Computed values

PBE+D3(BJ) run on CdGeI₄ [Pm], freestanding sheet, 1 layer finished: energy of formation = -0.68 eV per atom
DFT (PBEsol) run on TaMoN2 [P3m1], neutral Mo-on-Ta antisite (site 2 of 2), 32-atom cell finished: mean outward shift of the defect site's first shell of neighbours = -0.004 Å, largest shift of a host atom = 0.036 Å
HSE06@PBE run on LiYNCl [R3m] finished: calculated band gap = 4.78 eV
DFT (r2SCAN) run on CoNiSi4 [P4/mmm], Cu substituting for Ni, 1 in 4 finished: density of states within about 0.4 eV of the Fermi level = 0.160 states/eV per atom
DFT (LDA) run on Mo₂SSe₂Te, freestanding sheet finished: electron affinity = 4.12 eV
HSEsol run on silicon(IV) oxide, film with its surfaces parallel to the (001) planes, about 9 Å thick, with S for the outermost O finished: electron affinity = 3.85 eV
DFT (PBEsol) run on CdSSeZn [P3m1] finished: calculated widest gap near the Fermi level = 0.472 eV, calculated gap between filled and empty levels = 0.472 eV [measured: Cd0.5Zn0.5S0.5Se0.5 (wurtzite, P63mc): band gap = 2.43 eV (film, 300 K, optical transmission)]
rSCAN run on Al₂NP [P3m1], (112̄0)-oriented surface, 6.9 Å film (remark: doubtful: it includes the strain energy of another functional's geometry) finished: surface energy = 0.45 J/m²
DFT (PBE) run on TiTaSi2 [R-3m], neutral Ta-on-Ti antisite, 28-atom cell finished: density of states within about 0.4 eV of the Fermi level = 0.584 states/eV per atom
r2SCAN+D3(BJ)-ATM run on GeSiO4 [P21/c], (010) surface, 10.9 Å film finished: surface energy = 1.41 J/m²
PET-OMat-S (machine-learned potential) run on Al₄GaInSe₃Te₃, freestanding sheet finished: energy of mixing from In5GaTe3Se3 and Al5GaTe3Se3 as such sheets = -5.559 meV/atom
DFT (PBE) run on AlCu₂GaS₄ [I4̄], neutral Cu-on-Al antisite, 32-atom cell (remark: doubtful) finished: net spin moment of the cell = 0.250 μB, largest spin moment on one atom = 0.026 μB
DFT (r2SCAN) run on C₂Ge₃Si₃ [P3m1], neutral Si-on-C antisite (next to 3 Ge and 1 Si), 32-atom cell finished: density of states within about 0.4 eV of the Fermi level = 0.108 states/eV per atom
DFT (PBEsol) run on Ta₃Ti [Fm3̄m] (remark: doubtful: it includes the strain energy of another functional's geometry) finished: energy of mixing from Ta and Ti in the Im-3m structure = 20.44 meV/atom
HSE06@PBE run on SSeW [P3̄m1], freestanding sheet, 3 layers (remark: doubtful) finished: electron affinity = 3.98 eV
DFT (PBEsol) run on AlInN₆Sc₂Y₂ [P2/m] finished: volume = 12.1 Å³ per atom